DFT results

## TaNb3Cr8 (P-4m2)
PET-OMat-S (machine-learned potential) results
incompressibility: 220 GPa

## ScNiC2 (Amm2)
r2SCAN meta-GGA results
enthalpy of formation: -0.46 eV per atom

## Al5P3As2 (Imm2)
r2SCAN meta-GGA results
mass per unit volume: 2.924 g/cc
mean distance to the closest neighbouring atom: 2.387 Å
lattice parameter a: 3.931 Å
length of lattice vector b: 19.66 Å
c: 5.552 Å
mean Al-site bond distance (CN = 4): 2.407 Å

## WGe2 (I4/mmm), -2% biaxial strain in the (001) plane
r2SCAN+rVV10 results
DOS near EF (about ±0.2 eV): 0.233 states/eV per atom
mean magnitude of the group velocity on the Fermi surface: 4.860 10⁵ m/s
strain energy Es: 17.50 meV atom⁻¹
mean in-plane stress (negative in compression): -9.582 GPa

## MnGa2Se4 (I-4), biaxially strained by -2.4% in the (001) plane
mBJ results
maximum spin magnetic moment on a single atom: 4.233 μ_B
experimental value: unstrained MnGa2Se4 (I-4): ordered moment = 4.8 μB (for Mn, neutron powder diffraction at 4.2 and 3 K)

## In2SnSe5 (P1)
HSE06 hybrid DFT results
lattice parameter a: 6.646 Å
length of lattice vector b: 6.745 Å
c: 7.085 Å
mass per unit volume: 4.497 g/cc
mean distance to the closest neighbouring atom: 2.531 Å

## MgYNiCu (F-43m)
MACE-MPA-0 (machine-learned potential) results
lowest optical-branch frequency at the BZ center (negative for an imaginary mode): 69.54 1/cm

## Ge3Sn (R3m)
OFR2 results
DOS near EF (about ±0.2 eV): 0.049 states/eV per atom

## Ba3SrPt2I2 (Pm)
GGA-PBEsol results
enthalpy of formation: -1.18 eV per atom

## Si5C (P-6m2), under uniaxial strain of -2% in the [1-100] direction
HSEsol results
theoretical electronic band gap: 0.00 eV

## ZrHfS3Te (P3m1), biaxially strained by -0.5% in the (0001) plane
rVV10 results
DOS near EF (about ±0.2 eV): 0.267 states/eV per atom
strain energy Es: 0.471 meV atom⁻¹
mean in-plane stress (negative in compression): -0.543 GPa

## L12 NbCo3 (Pm-3m)
r2SCAN meta-GGA results
volume: 11.7 Å³ per atom